BiSbS3, 2D slab by DFT (PBEsol) → electron affinity 5.26 eV
TaWMo2 [P2/m], +2% biaxial strain in the (001) plane, other dimensions held by r2SCAN meta-GGA → density of states within about 0.2 eV of the Fermi level 0.396 states/eV per atom, mean Fermi velocity 7.280 10⁵ m/s
orthorhombic In2TaVO8 [#38] by DFT (PBEsol) → computed smallest direct gap 3.222 eV
hexagonal BN, -2.4% [1-100] uniaxial strain, lateral dimensions fixed by rev-vdW-DF2 (remark: without LO-TO splitting) → highest zone-center phonon frequency 1426 cm⁻¹ [experimental value: unstrained BN (hexagonal, AA' stacking, P63/mmc): highest zone-centre phonon = 1366 cm⁻¹ (Raman spectroscopy)]
monoclinic ordered Ge0.5Si2.5N4 [#6] by GLLB-SC → hole mass (harmonic mean over directions) 1.187 m_e
hexagonal Cs2Zn3N2S [#191] by HSE06@PBE → computed smallest direct gap 1.403 eV
monoclinic HfSnGe4Si2O16 [#8] by PET-OMAD-S (machine-learned potential) → volume 9.7 Å³ per atom
MnP-type NiGe, (001) plane strained biaxially by -1% by DFT (PBE) → density of states within about 0.2 eV of the Fermi level 0.310 states/eV per atom, mean in-plane stress, positive in tension -2.426 GPa